ScZnAlO4 [R3m], -1.2% uniaxial strain along [0001]; MACE-MPA-0 (machine-learned potential); volume per atom: 11.1 Å^3/atom
Ga$_2$NAs [#115]; r2SCAN; volume per atom: 16.3 Å^3/atom
Ti$_4$Nb$_3$ [#166]; PET-OMAD-S (machine-learned potential) (remark: doubtful: it relaxed to a cell whose proportions differ from the given one's by over 8%); volume per atom: 16.8 Å^3/atom
Bi$_2$O$_2$Se [#139], (100) plane strained biaxially by +3%; HSE06; volume per atom: 19.1 Å^3/atom [experiment: unstrained Bi2O2Se (I4/mmm): volume 18.49 Å³/atom (diffraction)]
AuTi2As3 [P-4m2]; rSCAN; volume per atom: 17.3 Å^3/atom
BaCu2Si [P63/mmc]; PET-MAD-S 1.6 (machine-learned potential); volume per atom: 21.3 Å^3/atom
Y$_6$InGa$_2$P$_3$ [#12]; PET-OMat-S (machine-learned potential); volume per atom: 25.1 Å^3/atom
SrThCl6 [R-3]; r2SCAN; volume per atom: 32.8 Å^3/atom
chalcostibite CuSbS2 [Pnma]; r2SCAN+D3(BJ)-ATM; volume per atom: 20.6 Å^3/atom [experiment: volume 20.69 Å³/atom (diffraction)]
Sn$_2$SiC [#156]; HSE06; volume per atom: 19.5 Å^3/atom
SrCoSi$_6$ [#123]; PBEsol; volume per atom: 16.1 Å^3/atom
LaNiZn [#129]; optB88-vdW; volume per atom: 20.4 Å^3/atom
Ba$_3$SrAg$_4$Se$_6$ [#8]; r2SCAN; volume per atom: 27.9 Å^3/atom
TiPtPd$_2$ [#123]; r2SCAN+rVV10; volume per atom: 14.8 Å^3/atom
In$_2$Al$_2$PSb$_3$ [#160]; AM05; volume per atom: 30.0 Å^3/atom
YK2BiSeS3 [Pm]; PBEsol; volume per atom: 26.6 Å^3/atom
C49 TiSi$_2$, (100) plane strained biaxially by -1%; SevenNet-0 (machine-learned potential); volume per atom: 14.2 Å^3/atom [experiment: unstrained TiSi2 (Fddd): volume 14.14 Å³/atom (diffraction)]
Cu$_4$ZrS$_4$ [#121], (110) plane strained biaxially by -0.8%; PBEsol; volume per atom: 17.6 Å^3/atom
Cd$_2$Hg$_2$ZnSe$_5$ [#8], (001) plane strained biaxially by -0.75%; Stillinger-Weber (force field); volume per atom: 26.6 Å^3/atom
HfSn$_2$PtS$_8$ [#12]; HSE06; volume per atom: 22.8 Å^3/atom
KCaIrH$_6$ [#216]; N12; volume per atom: 11.5 Å^3/atom
Sr$_2$Ru$_4$Ge$_2$AsP [#38], (100) plane strained biaxially by +1%; PBEsol; volume per atom: 18.5 Å^3/atom
CoRhFeGa [#47]; PBEsol; volume per atom: 12.3 Å^3/atom
CsCl-type MnPd, (001) plane strained biaxially by -2.4%; r2SCAN (remark: not the ground state); volume per atom: 15.1 Å^3/atom [experiment: unstrained MnPd (Pm-3m): volume 15.63 Å³/atom (diffraction)]